DFT results

crystal, symmetry, system, functional, remark, result, expt.
NaInO2, "R-3m, rhombohedral", "(0001) biaxial strain, ε_∥ = +2.4%, ε_⊥ = 0", GLLB-SC, doubtful, hole mass (harmonic mean over directions) 2.355 m_e, -
SiC, P-6m2, +2% uniaxial strain along [1-100], LDA, without LO-TO splitting, highest zone-center phonon frequency 999 cm-1, "unstrained SiC (3C (zinc blende), F-43m): highest zone-centre phonon = 797.5 cm⁻¹ (292 K, FTIR reflectance)"
MgZn2O3, "I-4m2, tetragonal", (100) plane strained biaxially by +0.5%, PBEsol, -, lattice constant c 13.59 Å; density 4.719 g/cm³; mean distance to the nearest neighbour 1.975 Å; shortest distance from Zn to its first shell of neighbours 1.980 Å; longest distance from Zn to its first shell of neighbours 1.984 Å; strain normal to the (100) plane -0.461 %, -
ordered Hf0.25Zr0.75O2, "P1, triclinic", (001) plane strained biaxially by -4.5%, PBE, -, volume 11 Å³/atom, -
NaVS2, "P-3m1, trigonal", -, PBEsol, -, density of states within about 0.2 eV of the Fermi level 1.056 states/eV per atom; mean Fermi velocity 0.863 10⁵ m/s; spin polarisation near the Fermi level 98.05 %; largest spin moment on one atom 1.796 μB; energy relative to the R3m structure -9.19 meV/atom, -
TaVSe5, I4mm, at 8 GPa, r2SCAN, -, density of states within about 0.2 eV of the Fermi level 0.528 states/eV per atom, -
CsAgO, "I4/mmm, tetragonal", -, r2SCAN, -, hole mass (harmonic mean over directions) 2.430 m_e, -
ZrNBr, -, sheet, HSE06, -, calculated band gap 2.7 eV, -
Li6NbAsO8, "P2, monoclinic", "+3% [010] uniaxial strain, lateral dimensions fixed", RPBE, doubtful, hole mass (harmonic mean over directions) 1.998 m_e, -
RbAu, Pm-3m, -3% biaxial strain in the (001) plane, MACE-MPA-0 (machine-learned potential), -, volume 35 Å³/atom, unstrained RbAu (Pm-3m): volume = 34.64 Å³/atom (diffraction)
Ni3Al, "Fm-3m, cubic", P = 12 GPa, LDA, -, calculated band gap 0.0 eV, "Ni3Al (phase not stated) at ambient pressure: band gap = 0 eV (metallic, no gap)"
TlCl, "Cmcm, orthorhombic", -, PBEsol, doubtful, mean electron effective mass 0.28 m_e, "TlCl (phase not stated): electron mass = 0.551 m_e (polaron mass, at 5 K or lower, cyclotron resonance)"
ScNbSi2, "Pmn21, orthorhombic", (010) plane strained biaxially by +2.4%, PBEsol, -, "energy relative to the unstrained cell 15.41 meV/atom; mean in-plane stress, positive in tension 6.346 GPa", -
ordered Cd0.5Zn0.5Te, "P3m1, trigonal", (0001) plane strained biaxially by +1.5%, PBEsol+D3, -, mean electron effective mass 0.10 m_e, -
Zr2Mo2C3Si, "P63mc, hexagonal", uniaxial strain ε = -2% along [0001], r2SCAN, -, volume 13 Å³/atom, -
Mn3Fe3Co2, "P-4m2, tetragonal", -, PBEsol, doubtful, density of states within about 0.2 eV of the Fermi level 0.879 states/eV per atom; spin polarisation near the Fermi level 42.65 %; largest spin moment on one atom 2.505 μB, -
ordered Si2.5Ge1.5C, "I-4m2, tetragonal", (001) plane strained biaxially by +1%, PBEsol, -, density of states within about 0.2 eV of the Fermi level 0.127 states/eV per atom, -
InGaS2, -, sheet, HSE06@PBE, doubtful, ionization energy 7.0 eV, -
InGaO3, "R3c, rhombohedral", (10-10) plane strained biaxially by -1%, PBEsol, -, mean electron effective mass 0.18 m_e, -
Ag3SI, "R3, rhombohedral", -, PET-MAD-S 1.6 (machine-learned potential), -, lowest optical phonon at the zone centre (negative if imaginary) 30.22 cm⁻¹, -
Fe4AsPCl2, "P4mm, tetragonal", "(001) biaxial strain, ε_∥ = +3%, ε_⊥ = 0", PBE+D3(BJ), doubtful, energy relative to the unstrained cell 14.40 meV/atom, -
Ge7C, P3m1, -, PBE, -, density of states within about 0.2 eV of the Fermi level 0.072 states/eV per atom, -
Mo3S4Se2, -, "sheet, biaxially strained in plane by +1%", LDA, doubtful, ionization energy 6.2 eV, -
LaPd2Ge2, "I4/mmm, tetragonal", uniaxial strain ε = -4.5% along [001], LDA, -, calculated band gap 0.0 eV, "unstrained LaPd2Ge2 (I4/mmm): band gap = 0 eV (a metal, no gap)"
MnP-type FeP, "Pnma, orthorhombic", "[010], [001] shear strain component = +2.25%", PET-OMat-S (machine-learned potential), -, energy relative to the unstrained cell 2.798 meV/atom; shear stress 3.508 GPa, -
GePb3C4, R3m, -, SCAN, doubtful: it includes the strain energy of another functional's geometry, formation energy 1.3 eV/atom, -
alpha-GeSe, -, uniaxial strain ε = -4.5% along [001], rev-vdW-DF2, -, lattice constant b 3.980 Å; lattice constant c 4.174 Å; density 5.410 g/cm³; mean distance to the nearest neighbour 2.572 Å; shortest distance from Ge to its first shell of neighbours 2.572 Å; longest distance from Ge to its first shell of neighbours 2.641 Å, "GeSe (orthorhombic alpha-GeSe, Pnma): a = 10.833, b = 3.836, c = 4.395 Å (single crystal, 250.7 K, Pnma setting, single-crystal XRD, on the paper's own axes); unstrained GeSe (Pnma): density = 5.6 g/cm³"
In2GaAlO4, P-6m2, -, MACE-MPA-0 (machine-learned potential), -, volume 13 Å³/atom, -
SrMg, "Pm-3m, cubic", -, PBE, without LO-TO splitting, highest zone-center phonon frequency 164 cm-1, -
GaAlTe2, -, "sheet, -0.8% biaxial strain in its plane", PBEsol+SOC, -, calculated band gap 1.4 eV, -
Al2InGaO6, "P-3m1, trigonal", -, LDA, -, volume 10 Å³/atom, -
HfZr2TiO8, "Pm, monoclinic", (100) plane strained biaxially by -0.75%, PBEsol, -, calculated smallest direct gap 3.080 eV, -